First-principles data

| Formula | Symmetry | Case | Functional | Result | experimental value |
|---|---|---|---|---|---|
| NaSn2As2 | P63/mmc | - | r²SCAN+rVV10 | magnetic moment 0.00 μB/atom | - |
| Rb2LiPO4 | Cmc2_1 | - | DFT-r2SCAN | formation energy -2.46 eV/atom | - |
| PbSe | Cmcm | - | DFT-HSE06 | theoretical least direct gap 1.33 eV | PbSe (rocksalt, Fm-3m): smallest direct gap 0.29 eV (300 K) |
| Na3Ag3Sb2 | P-3m1 | - | DFT-PBE | density 4.19 g/cm³; energy above competing phases 53 meV/atom; cohesive energy 2.25 eV/atom | - |
| SrO | P-6m2 | - | DFT-HSE06 | theoretical least direct gap 4.33 eV | SrO (NaCl type, Fm-3m): smallest direct gap 5.79 eV (single crystal, 2 K, direct gap at X point) |
| BiTeBr | P3m1 | - | r²SCAN+rVV10 | hole mass in the heaviest direction 0.93 mₑ; holes' distance to the next band at their edge 0.68 eV; electrons' least distance to the next band, among the states near their edge 0.78 eV; holes' least distance to the next band, among the states near their edge 0.56 eV; greatest mass of either carrier in any direction 0.93 mₑ; greater of the two carriers' density-of-states masses 1.59 mₑ | - |
| ZnBe4S5 | Cm | temperature: 300, bands: hse06, carriers: holes, doping: 19 | derived from HSE06 and from r²SCAN's bands fitted to HSE06's (with spin-orbit coupling) | theoretical band gap with spin-orbit coupling 3.94 eV | - |
| LaAuSb | P6_3/mmc | - | DFT-r2SCAN | magnetic moment 0.00 μB/atom | - |
| Sb2AsS2 | C2/m | - | DFT-HSE06 | theoretical band gap 0.64 eV | - |
| 1H-CaAlSi | - | - | r²SCAN+rVV10 | formation energy -0.45 eV/atom | - |
| K3GaP2 | Ibam | - | DFT-HSE06 | theoretical band gap 1.57 eV | - |
| PdSbAs | P2_13 | - | r²SCAN+rVV10 | density 8.23 g/cm³; energy above competing phases 10 meV/atom; cohesive energy 3.78 eV/atom; states at Fermi level 0.24 per eV per atom | - |
| Rb2HfCl6 | P-3m1 | - | r²SCAN+rVV10 | magnetic moment 0.00 μB/atom | - |
| Ag3(SeO4)Cl | P-43m | - | DFT-r2SCAN | formation energy -0.53 eV/atom | - |
| SnGe2S3 | P3m1 | - | DFT-HSE06 | theoretical least direct gap 2.39 eV | - |
| SrCuN | P42/mmc | - | r²SCAN+rVV10 | magnetic moment 0.00 μB/atom | - |
| CsNb3S6 | P1 | - | DFT-r2SCAN | magnetic moment 0.01 μB/atom | - |
| FePSe | P2_1/c | temperature: 300 | Boltzmann equation in PET-MAD, on a structure that the potential relaxed and DFT didn't | share of the lattice thermal conductivity that is tunnelling between modes at 300 K by the Boltzmann equation in a learned potential 0.0 %; share of the heat-carrying phonons' scattering that is by four-phonon collisions at 300 K by the Boltzmann equation in a learned potential 2 %; free path beyond which half of the heat is carried at 300 K by the Boltzmann equation in a learned potential 89.3 nm | - |
| LiBaBr3 | Cmcm | - | r²SCAN+rVV10 | volume 28.4 Å³/atom | - |
| Te7O12F4 | P1 | - | DFT-r2SCAN | electronic permittivity 4.08; lowest optical vibration at Γ 28 cm⁻¹; highest vibration at Γ, with the longitudinal shift 824 cm⁻¹; least principal static permittivity 11.89 | - |
| TaSbO4 | C2/c | - | DFT-HSE06 | theoretical least direct gap 3.77 eV | TaSbO4 (Pna21): band gap 3.7 eV (powder, diffuse reflectance) |
| Ca2MgTl3 | P4/mmm | - | DFT-PBEsol | theoretical band gap 0.00 eV | - |
| Na2NbO2N | Cmc2_1 | - | r²SCAN+rVV10 | theoretical band gap 3.40 eV | - |
| YCd4O(BO3)3 | Cm | - | DFT-r2SCAN | formation energy -2.25 eV/atom | - |
| ScHfOsIr | F-43m | - | DFT-r2SCAN | phonon-limited resistivity at 300 K along the best direction in r2SCAN 10.98 μΩ cm; ratio of the highest to the lowest resistivity by direction in r2SCAN 1; phonon-limited resistivity at 77 K by Ziman's formula 1.63 μΩ cm; rise of the phonon-limited resistivity with temperature at 300 K in r2SCAN 0.37 % per K; Drude lifetime of the electrons at 300 K in r2SCAN 85.2 fs; plasma energy in r2SCAN 2.29 eV | - |
| ScAlF6 | R-3 | temperature: 300 | DFT-r2SCAN | lattice thermal conductivity in its best direction at 300 K by the Boltzmann equation in r2SCAN 6.75 W/(m K); lattice thermal conductivity in its worst direction at 300 K by the Boltzmann equation in r2SCAN 5.12 W/(m K); ratio of the best direction's lattice thermal conductivity to the worst's at 300 K by the Boltzmann equation in r2SCAN 1.32; mean lattice thermal conductivity with one isotope of each element at 300 K by the Boltzmann equation in r2SCAN 5.66 W/(m K); mean width of the phonons, as a share of their frequency, at 300 K by the Boltzmann equation in r2SCAN 2.2 %; free path beyond which half of the heat is carried at 300 K by the Boltzmann equation in r2SCAN 6.0 nm | - |
| Al3NbO6 | R3m | temperature: 300, grain: 20 | DFT-r2SCAN | share of the heat-carrying phonons' scattering that is by four-phonon collisions at 300 K by the Boltzmann equation in r2SCAN 5 %; free path beyond which half of the heat is carried at 300 K by the Boltzmann equation in r2SCAN 25.5 nm | - |
| ScCl3 | P6_3/mcm | - | r²SCAN, of the electrons alone, at long wavelengths | refractive index 1.700; birefringence 0.240 | - |
| CaMgC6P | P3m1 | - | DFT-r2SCAN | magnetic moment 0.00 μB/atom | - |
| Cs2HfF6 | Fm-3m | - | DFT-r2SCAN | density 4.73 g/cm³; cohesive energy 5.13 eV/atom | - |
| CaNi3Ga2 | P6/mmm | - | phonons alone in r²SCAN, at 300 K | mean free path of electrons at 300 K in r2SCAN 13.3 nm | - |
| CaMg4Rh6Sb6 | Im-3m | - | DFT-r2SCAN | magnetic moment 0.00 μB/atom | - |